DFT results

At the GW (G0W0 from PBEsol) level, Zn2CdMgO4 (space group P3m1, no. 156) (+2.25% uniaxial deformation along [11-20]) shows a calculated direct band gap of 1.250 eV.
According to r²SCAN, delafossite copper indium oxide (space group R-3m, no. 166) (-2% uniaxial deformation along [0001]) has a calculated direct band gap of 1.254 eV.
At the GGA-PBEsol level, 21R-carborundum (+2.25% shear deformation between [11-20] and [1-100]) shows a calculated direct band gap of 2.774 eV. Measurements on unstrained SiC (3C, F-43m) find a smallest direct gap of 6.0 eV (298 K).
According to HSE06@PBE, PbK2As2 (space group Ibam, no. 72) has a calculated direct band gap of 0.998 eV.
At the r²SCAN level, TiZrHf2O8 (space group Cmmm, no. 65) shows a calculated direct band gap of 3.034 eV.
According to GGA-PBEsol, rock-salt SrO (space group Fm-3m) (at 5 GPa) has a calculated direct band gap of 3.235 eV. Measurements on SrO (Fm-3m) find a smallest direct gap of 5.79 eV (at X, at an unstated temperature, by optical measurements, on a single crystal).
According to LDA, Al2SeS (space group P-6m2, no. 187) (P = 4 GPa) has a calculated direct band gap of 2.124 eV.
According to HSE06@PBE, silicon(IV) oxide (SiO2) (space group C2221, no. 20) has a calculated direct band gap of 7.542 eV. Measurements on SiO2 (P42/mnm) find an optical gap of 8.75 eV (single crystal, 290 K, optical absorption threshold).